Computed values

Pb2ZrTiO6 (P4mm)
functional: DFT-PBEsol
lowest zone-centre optic mode frequency (negative when imaginary): 40.86 cm^-1
⟨ε_∞⟩: 6.542
directionally averaged long-wavelength refractive index: 2.558
birefringence Δn (n_e − n_o): -0.085
experiment: PbZr0.5Ti0.5O3 (alloy, P4mm): refractive index 2.54 (film, ellipsometry at 633 nm); PbZr0.5Ti0.5O3 (perovskite, P4mm): electronic permittivity 5.64 (film, spectroscopic ellipsometry)

Li2TaSe2 (P-4m2, tetragonal)
functional: DFT-PBEsol
lowest zone-centre optic mode frequency (negative when imaginary): 67.62 cm^-1

wurtzite CuI (P63mc, hexagonal)
functional: DFT-r2SCAN
lowest zone-centre optic mode frequency (negative when imaginary): 36.58 cm^-1

CuGaO2 (P3m1)
functional: SevenNet-0 (machine-learned potential)
lowest zone-centre optic mode frequency (negative when imaginary): 57.07 cm^-1

GaAl2AsSb2 (P3m1, trigonal), ε_biax = -2.25% in the (0001) plane
functional: SevenNet-0 (machine-learned potential)
lowest zone-centre optic mode frequency (negative when imaginary): 39.03 cm^-1

Al3Sb2As (I-4m2, tetragonal)
functional: DFT-PBE
lowest zone-centre optic mode frequency (negative when imaginary): 62.28 cm^-1

YAlO3 (R-3c, rhombohedral)
functional: DFT-r2SCAN
lowest zone-centre optic mode frequency (negative when imaginary): 31.98 cm^-1
⟨ε_∞⟩: 3.947
directionally averaged long-wavelength refractive index: 1.987
birefringence Δn (n_e − n_o): -0.046
experiment: YAlO3 (Pnma): size of the birefringence 0.017 (single crystal, at 589 nm); YAlO3 (orthorhombic distorted perovskite (Pbnm), Pnma): electronic permittivity 3.625 (single crystal, along b, 300 K, spectroscopic ellipsometry); YAlO3 (perovskite): refractive index 1.94 (emission peak 347 nm)

BAlPSb (P3m1, trigonal)
functional: DFT-PBEsol
lowest zone-centre optic mode frequency (negative when imaginary): 54.85 cm^-1

PbSnO2Se (P4/mmm, tetragonal)
functional: PET-OMat-S (machine-learned potential)
lowest zone-centre optic mode frequency (negative when imaginary): -137.2 cm^-1

2H delafossite AgCoO2, +2.25% (0001) biaxial strain, out-of-plane dimension fixed
functional: SevenNet-0 (machine-learned potential)
lowest zone-centre optic mode frequency (negative when imaginary): 39.94 cm^-1

KMg2Ga (F-43m, cubic)
functional: PET-MAD-S 1.6 (machine-learned potential)
lowest zone-centre optic mode frequency (negative when imaginary): 79.05 cm^-1

Y5LuTa2O14 (C2/m, monoclinic)
functional: SevenNet-l3i5 (machine-learned potential)
lowest zone-centre optic mode frequency (negative when imaginary): -101.7 cm^-1

ScLuO3 (R-3c, rhombohedral)
functional: SevenNet-l3i5+D3(BJ) (machine-learned potential)
lowest zone-centre optic mode frequency (negative when imaginary): -253.1 cm^-1

AuBiS2 (Amm2, orthorhombic)
functional: PET-OMat-S (machine-learned potential)
lowest zone-centre optic mode frequency (negative when imaginary): -38.64 cm^-1

Hf2ZrTiS8 (I-42m, tetragonal)
functional: SevenNet-0 (machine-learned potential)
lowest zone-centre optic mode frequency (negative when imaginary): 46.36 cm^-1

pyrite-type PdS2 (Pa-3, cubic)
functional: DFT-PBEsol
lowest zone-centre optic mode frequency (negative when imaginary): 88.56 cm^-1

TiSi2O6 (C222, orthorhombic)
functional: MACE-MPA-0 (machine-learned potential)
lowest zone-centre optic mode frequency (negative when imaginary): -53.32 cm^-1

GeSi2 (I-4m2, tetragonal), ε_biax = -1% in the (001) plane
functional: GFN1-xTB (tight binding)
lowest zone-centre optic mode frequency (negative when imaginary): 80.62 cm^-1

TiS2 (P-3m1, trigonal), ε_biax = +1.5% in the (0001) plane
functional: DFT (LDA)
lowest zone-centre optic mode frequency (negative when imaginary): 170.9 cm^-1

AgCuAl3 (Cm, monoclinic)
functional: PET-OMAD-S (machine-learned potential)
lowest zone-centre optic mode frequency (negative when imaginary): 85.53 cm^-1

Cs3Cl2Br (P-6m2)
functional: PET-MAD-S 1.6 (machine-learned potential)
lowest zone-centre optic mode frequency (negative when imaginary): 35.91 cm^-1

Li3V2SbO6 (C2/m)
functional: MACE-MPA-0 (machine-learned potential)
lowest zone-centre optic mode frequency (negative when imaginary): -128.8 cm^-1

Cd3CS (Pmmm, orthorhombic)
functional: DFT (LDA)
lowest zone-centre optic mode frequency (negative when imaginary): -84.44 cm^-1

Li3PS4 (I-42m, tetragonal), under 2.5 GPa
functional: DFT-r2SCAN
lowest zone-centre optic mode frequency (negative when imaginary): 99.38 cm^-1

wurtzite CdSe (P63mc), +3% uniaxial strain along [11-20], other dimensions held
functional: DFT (LDA)
lowest zone-centre optic mode frequency (negative when imaginary): 33.87 cm^-1

Ge7Si3 (R3m, rhombohedral)
functional: Tersoff (force field)
lowest zone-centre optic mode frequency (negative when imaginary): 61.91 cm^-1

wurtzite InSb, -0.75% [1-100] uniaxial strain
functional: PET-OMAD-S (machine-learned potential)
lowest zone-centre optic mode frequency (negative when imaginary): 31.75 cm^-1

O1-NiO2 (P-3m1), -0.75% biaxial strain in the (0001) plane
functional: r²SCAN+rVV10
lowest zone-centre optic mode frequency (negative when imaginary): 537.8 cm^-1

InCuO (Cmme, orthorhombic)
functional: SevenNet-0 (machine-learned potential)
lowest zone-centre optic mode frequency (negative when imaginary): -34.53 cm^-1

Ni4Au5Sn3 (P3m1, trigonal)
functional: SevenNet-0 (machine-learned potential)
remark: doubtful: it relaxed to a cell whose proportions differ from the given one's by over 8%
lowest zone-centre optic mode frequency (negative when imaginary): 22.43 cm^-1

PbSnO3 (P4mm, tetragonal)
functional: DFT-PBEsol
lowest zone-centre optic mode frequency (negative when imaginary): -63.25 cm^-1
⟨ε_∞⟩: 5.922
directionally averaged long-wavelength refractive index: 2.433
birefringence Δn (n_e − n_o): -0.085

LiCdH2 (P4/mmm, tetragonal)
functional: MACE-MPA-0 (machine-learned potential)
lowest zone-centre optic mode frequency (negative when imaginary): -329.9 cm^-1